r²SCAN gives TlPaO4 (thallium protactinium oxide) [I4_1/a] an E_f of -2.55 eV/atom.
r2SCAN+rVV10 gives BaLa3Sb2Te2 [P4/mmm] a magnetic moment per atom of 0.00 μ_B/atom.
TASK gives full-Heusler Fe2NbAl [Fm-3m] a computed energy difference ΔEg between the smallest direct and fundamental band gaps in TASK of 0.00 eV.
PBEsol gives the (100) surface of Ni2Ge2P [P21/m] (no spin) a work function Φ of 4.50 eV.
HSE06 gives RbSr3Cu12O16 [C2/m] an E_f of -1.11 eV/atom.
r2SCAN+U gives Ni2PtIrO8 (nickel platinum iridium oxide) [Cmmm] a modulus of elasticity in shear of 78 GPa and a Young's modulus E of 206 GPa.
r2SCAN+rVV10 predicts that the Ti-Ru-Sn compound Ti5Ru8Sn3 [Pm-3m] has a density of 9.74 g/cm^3 and a cohesive energy of 6.25 eV/atom.
r²SCAN gives a (11-20) slab of Sc-Zr-Ni compound ScZr2Ni2 [R-3] (no spin) a surface energy of 1.66 J/m².
a learned potential, on slabs that it relaxed and DFT didn't predicts that Hg3Sc2S6 (mercury scandium sulfide) [R-3] has a mean surface energy γ of the equilibrium morphology (slabs relaxed by ML force field, not by DFT) of 0.34 J/m², a fractional contribution of the dominant facet family to the Wulff surface area, using MLFF-relaxed rather than DFT-relaxed slabs of 60 %, a flatness of the Wulff polyhedron based on surface slabs relaxed only with a machine-learned force field of 1, an equilibrium morphology elongation (slabs optimised with an ML potential, not with DFT) of 1.06 and an ECS sphericity from MLFF-relaxed slabs without DFT relaxation of 0.91.
r²SCAN predicts that a (001) slab of CsIrPtSi2 (cesium iridium platinum silicide) [I-4m2] has a work function Φ of 1.23 eV.
r²SCAN gives a (111) slab of Hf6Zn6N (hafnium zinc nitride) [Fd-3m] (remark: on the second side of (111), with the saddle 0.41 eV below the gas) an activation barrier Ea for dissociative adsorption of H2(g) calculated with the r2SCAN functional of 0 eV.
r²SCAN predicts that the V-Pd compound V3Pd [P4/nmm] has a modulus of elasticity in shear of 55 GPa and a Young's modulus E of 148 GPa.
r2SCAN+rVV10 predicts that a (110) slab of Zn3BeS4 (zinc beryllium sulfide) [P-43m] has a surface energy of 0.71 J/m².
r²SCAN gives Mn2Fe2BSb2 [I4/m] an average surface energy γ_avg of the Wulff particle of 0.71 J/m², a fractional area of the dominant set of symmetry-equivalent faces on the Wulff polyhedron of 70 %, a Wulff shape flatness of 1, an elongation of the Wulff shape of 1.82, a Wulff crystal sphericity of 0.84 and an energy of formation of a 5 nm nanocrystal of 0.002 eV/atom.
HSE06 gives CsSc3Ta2W2O16 [C2/c] a computed Eg^dir of 4.94 eV and a density of 6.71 g/cm^3.
r²SCAN predicts that the Mo-Ir compound MoIr2 [P2_1/m] has a transport spin polarisation Pt (negative for minority spin) of 0.00 %, a smallest principal plasma frequency of 3.57 eV, a maximum plasma frequency over all directions of 4.79 eV, a ρλ product of 14.5 10⁻¹⁶ Ω m², a best-axis ρλ product of 11.0 10⁻¹⁶ Ω m² and a product of bulk resistivity and mean free path along the least favourable axis of 19.4 10⁻¹⁶ Ω m².
HSE06, as a correction to r2SCAN+rVV10 gives a (001) slab of Sr4BiO7 (strontium bismuth oxide) [P2_1] (remark: about 0.9 eV more on a face of like energy) an ionization energy (HSE06) of 4.85 eV and a depth of the HSE06 conduction band minimum below the vacuum level of 2.44 eV.
HSE06 with spin-orbit coupling gives SrLa2Pd3S4 (strontium lanthanum palladium sulfide) [I-42d] a difference between the direct and fundamental band gaps (HSE06+SOC) of 0.03 eV and an Eg(HSE06) − Eg(HSE06+SOC) of 0.02 eV.
r2SCAN+rVV10 predicts that wurtzite mercury telluride [P6_3mc] has an atomic volume of 34.8 Å³ per atom. Experiment gives HgTe (F-43m) a volume of 34.01 Å³/atom (diffraction).
r2SCAN+U predicts that lithium orthovanadate [I-42m] has a density of 2.69 g/cm^3 and a formation energy ΔEcp relative to the most competing phases of 17 meV atom⁻¹.
r2SCAN+rVV10 gives KCrP (potassium chromium phosphide) [P4/nmm] an exfoliation energy per unit area of 21.2 meV/Å² and an exfoliation energy without dispersion correction of 16.9 meV/Å².
r²SCAN predicts that the Co-Al compound Co7Al [Fm-3m] has an E_f of -0.07 eV/atom.
r2SCAN+rVV10 predicts that LaTmSe3 (lanthanum thulium selenide) [Cmcm] has a density of 6.78 g/cm^3 and a formation energy ΔEcp relative to the most competing phases of -8 meV atom⁻¹.
r²SCAN predicts that BeCN2 [P6_3cm] has an atomic volume of 8.1 Å³ per atom.